{"formula": "Mg2Si5N8", "sg": "Cc, #9", "xc": "DFT-HSE06", "volume per atom [Å³/atom]": 11.2}
{"formula": "Cs2PaF7 (cesium protactinium fluoride)", "sg": "C2/c, #15", "experimental value": "volume 18.07 Å³/atom (100 K, diffraction)", "xc": "DFT-r2SCAN", "volume per atom [Å³/atom]": 18.4}
{"formula": "intermetallic Nb13In3", "sg": "Amm2, #38", "xc": "DFT-r2SCAN", "volume per atom [Å³/atom]": 18.7}
{"formula": "Ca3SnSe4 (calcium tin selenide)", "sg": "R-3m, #166", "xc": "DFT-r2SCAN", "volume per atom [Å³/atom]": 26.6}
{"formula": "Li2TiV2O6 (lithium titanium vanadium oxide)", "sg": "C2/m, #12", "xc": "r2SCANh", "volume per atom [Å³/atom]": 9.8}
{"formula": "SrIrAs2 (strontium iridium arsenide)", "sg": "Cmcm, #63", "xc": "DFT-r2SCAN", "volume per atom [Å³/atom]": 21.4}
{"formula": "BaTa4O6 (barium tantalum oxide)", "sg": "P4/mmm, #123", "xc": "DFT-r2SCAN", "volume per atom [Å³/atom]": 13.0}
{"formula": "NaGd4S5 (sodium gadolinium sulfide)", "sg": "Immm, #71", "xc": "DFT-r2SCAN", "volume per atom [Å³/atom]": 22.0}
{"formula": "RaF2", "sg": "Fm-3m", "experimental value": "volume 21.52 Å³/atom (diffraction)", "xc": "r2SCAN+rVV10", "volume per atom [Å³/atom]": 21.4}
{"formula": "ZnAlPS", "sg": "R3m, #160", "xc": "HSEsol", "volume per atom [Å³/atom]": 19.8}
{"formula": "ZrTe4 (zirconium telluride)", "sg": "P2_1/m, #11", "xc": "DFT-r2SCAN", "volume per atom [Å³/atom]": 35.8}
{"formula": "intermetallic Sc3Mg2Pd3", "sg": "P6_3/mcm, #193", "xc": "DFT-r2SCAN", "volume per atom [Å³/atom]": 18.7}
{"formula": "CaI2 (calcium iodide)", "sg": "P-3m1, #164", "xc": "HSE06+D3", "volume per atom [Å³/atom]": 38.1}
{"formula": "Ba2SrSeO6", "sg": "Fm-3m, #225", "xc": "DFT-r2SCAN", "volume per atom [Å³/atom]": 14.7}
{"formula": "intermetallic YMgGa3", "sg": "Cmcm, #63", "xc": "DFT-r2SCAN", "volume per atom [Å³/atom]": 20.6}
{"formula": "Rb4SnO4 (rubidium tin oxide)", "sg": "P-1, #2", "experimental value": "volume 22.45 Å³/atom (293 K, diffraction)", "xc": "DFT-r2SCAN", "volume per atom [Å³/atom]": 22.6}
{"formula": "Co2Ge (cobalt germanide)", "sg": "Pnma, #62", "xc": "DFT-PBEsol", "volume per atom [Å³/atom]": 11.1}
{"formula": "Mg2OS", "sg": "Pmmn, #59", "xc": "DFT-r2SCAN", "volume per atom [Å³/atom]": 13.9}
{"formula": "intermetallic Hg8In", "sg": "C2/m, #12", "xc": "vdW-DF-cx", "volume per atom [Å³/atom]": 24.4}
{"formula": "Cu2HgSnTe2Se2", "sg": "C2", "xc": "r2SCAN+rVV10", "volume per atom [Å³/atom]": 26.9}
{"formula": "SiTeS", "sg": "Ima2, #46", "xc": "HSE06+D3", "volume per atom [Å³/atom]": 28.2}
{"formula": "Zr3Ga5", "sg": "Cmcm", "xc": "DFT-r2SCAN", "volume per atom [Å³/atom]": 17.8}
{"formula": "Rb3CuO2", "sg": "P21/c", "experimental value": "volume 23.79 Å³/atom (diffraction)", "xc": "r2SCAN+U", "volume per atom [Å³/atom]": 23.5}
{"formula": "NaMg(SO4)F·2H2O", "sg": "P2_1/m, #11", "experimental value": "volume 9.78 Å³/atom (diffraction)", "xc": "DFT-HSE06", "volume per atom [Å³/atom]": 9.9}
{"formula": "TbPdAs", "sg": "Pnma", "xc": "DFT-r2SCAN", "volume per atom [Å³/atom]": 19.3}
{"formula": "HfRu6P4 (hafnium ruthenium phosphide)", "sg": "P-6m2, #187", "xc": "DFT-r2SCAN", "volume per atom [Å³/atom]": 13.6}
{"formula": "Hg2Cd2ZnSe5", "sg": "C2", "xc": "HSEsol", "volume per atom [Å³/atom]": 26.8}
{"formula": "ScMg2Al", "sg": "P4mm", "xc": "DFT-r2SCAN", "volume per atom [Å³/atom]": 20.9}
{"formula": "hexagonal La(OH)3", "sg": "P63/m", "xc": "DFT-r2SCAN", "volume per atom [Å³/atom]": 10.2}
{"formula": "intermetallic Zr2PtAl3", "sg": "R-3m, #166", "xc": "DFT-r2SCAN", "volume per atom [Å³/atom]": 17.2}
{"formula": "CeTi2O6", "sg": "C2/c", "experimental value": "volume 12.28 Å³/atom (diffraction)", "xc": "r2SCAN+rVV10", "volume per atom [Å³/atom]": 11.6}
{"formula": "RbAg2Te2 (rubidium silver telluride)", "sg": "I4/mmm, #139", "xc": "r2SCAN+rVV10", "volume per atom [Å³/atom]": 29.9}